DFT results

formula, symmetry, system, measured, theory, remark, result
GeO2, Pna21, -0.5% uniaxial strain along [100], "unstrained GeO2 (P42/mnm): static permittivity 14.5 (single crystal, in the basal plane, infrared reflectance)", DFT (r2SCAN), -, static dielectric constant 5
Cd3HgSTe3, P3m1, -, -, DFT (r2SCAN), doubtful: the gap is so narrow that the bands may be inverted, electron effective mass 0.05 m₀
ScCo2Zr, Fm-3m, -, -, DFT (r2SCAN), -, density of electronic states g(E) within roughly 0.2 eV on either side of the Fermi level 0.402 states/eV per atom; mean Fermi speed 5.348 10⁵ m/s; spin polarization around the Fermi energy 50.57 %; largest atomic spin magnetic moment 1.280 μB
ScHfZnCd, P4mm, on the lattice of ScHfZnIn, -, DFT-PBEsol, -, phonon contribution to the basal-plane electrical resistivity at 300 K 32.86 micro-ohm cm; phonon-induced electrical resistivity in the c direction at 300 K 31.82 micro-ohm cm; electron-phonon coupling constant λ 0.294; conduction-electron mean free path at 300 K 5.168 nm
SrAgO2, P4/mmm, uniaxial strain ε = +0.8% along [001], -, DFT (LDA), -, calculated band-gap energy 0.0 eV
LiNbO3-type MgTiO3, -, -, "MgTiO3 (R-3): static permittivity 17 (ceramic, at 1 MHz)", DFT-PBEsol, -, static dielectric constant 24
InGa5P3Sb3, P3m1, ε_biax = -3% in the (11-20) plane, -, r2SCAN+D3(BJ), -, strain energy per atom 19.51 meV atom⁻¹; ⟨σ∥⟩ (tension positive) -3.961 GPa
Ti2Ni3, C2/m, -, -, DFT (r2SCAN), -, density of electronic states g(E) within roughly 0.2 eV on either side of the Fermi level 0.859 states/eV per atom; polarization-averaged intraband plasma energy 3.056 eV; ρ0λ averaged over transport directions 13.07 10⁻¹⁶ Ω m²
AuPd2, Fm-3m, -, -, DFT (r2SCAN), -, lattice constant a 6.115 angstrom; density ρ 11.90 g/cm3; mean nearest-neighbor separation 2.648 angstrom; mean Pd–neighbor distance (4 nearest neighbors) 2.648 angstrom
SrRhNi, Imma, -, -, SevenNet-0 (machine-learned potential), -, G_Hill 27.11 GPa; modulus of elasticity (Hill average) 73.62 GPa; isotropic Poisson ratio (VRH) 0.358; polycrystalline longitudinal sound velocity 4.044 km s⁻¹; polycrystalline transverse sound velocity 1.903 km s⁻¹; Debye temperature (elastic) 241.4 K
ordered In0.25Ga0.75N, Pmm2, -, "In0.25Ga0.75N (alloy, P63mc): band gap 2.55 eV (film, 105 nm, 295 K, optical transmission)", DD-r2SCANH, -, calculated band-gap energy 2.4 eV
AgAlTeSe, Pm, -, -, PET-MAD-S 1.6 (machine-learned potential), -, polycrystalline transverse sound velocity 1.653 km s⁻¹; Debye temperature (elastic) 182.8 K
CuF3, P6_322, ε_biax = -3% in the (10-10) plane, -, DFT-PBEsol, -, mean atomic volume 10 Å3/atom
Bi4Se3O4, Amm2, -, -, DFT (LDA), doubtful: it includes the strain energy of another functional's geometry, formation energy per atom -1.0 eV per atom
Ta5VSn6, C2/m, -, -, DFT (r2SCAN), -, density of electronic states g(E) within roughly 0.4 eV on either side of the Fermi level 0.531 states/eV per atom; highest zone-center phonon frequency of the computed cell 250.4 cm^-1; excess enthalpy over a mechanical mixture of P6/mmm VSn and P6/mmm TaSn 10.26 meV atom⁻¹
MgCN2, R-3m, uniaxial strain ε = +3% along [0001], -, PET-MAD-S 1.6 (machine-learned potential), -, directionally averaged lattice thermal conductivity κL at 300 K 22.85 W m⁻¹ K⁻¹; phonon thermal conductivity κph in the plane normal to c at 300 K 20.61 W m⁻¹ K⁻¹; κL along the c axis at 300 K 27.35 W m⁻¹ K⁻¹; direction-averaged lattice contribution to the thermal conductivity at 300 K with every element isotopically pure 23.75 W m⁻¹ K⁻¹
YAu2Al, Fm-3m, lattice parameters set to YAu2In values, -, PET-OMat-S (machine-learned potential), without LO-TO splitting, highest-frequency Γ mode without LO–TO splitting 153 cm^-1
ordered Mg0.5Zn0.5Se, R-3m, ε_biax = -3.6% in the (10-10) plane, -, DFT-PBEsol, -, strain energy per atom 24.27 meV atom⁻¹; ⟨σ∥⟩ (tension positive) -5.699 GPa
AlVO4, C2/m, -, -, DFT-PBEsol, doubtful, electron effective mass 2.16 m₀
Mn2NiAl3, P4/mmm, -, -, MACE-MPA-0 (machine-learned potential), without LO-TO splitting, highest-frequency Γ mode without LO–TO splitting 298 cm^-1
Tl2PbICl3, Cm, -, -, DFT-PBEsol, -, "orientationally averaged electronic relative permittivity εr,∞ 4.335; directionally averaged long-wavelength refractive index 2.082"
InGa3Al2N6, C222, -, -, PET-OMAD-S+D3(BJ) (machine-learned potential), -, G_Hill 88.70 GPa; modulus of elasticity (Hill average) 229.2 GPa; isotropic Poisson ratio (VRH) 0.292; calculated Vickers hardness (empirical relation) 13.39 GPa; polycrystalline longitudinal sound velocity 7.365 km s⁻¹; polycrystalline transverse sound velocity 3.992 km s⁻¹
MgCd3SeTe2S, Pm, -, -, DFT-PBEsol, -, mean atomic volume 30 Å3/atom
CaTi2Ir2, I4/mmm, -, -, DFT-PBEsol, -, lowest zone-centre optic mode frequency (negative when imaginary) 109.8 cm^-1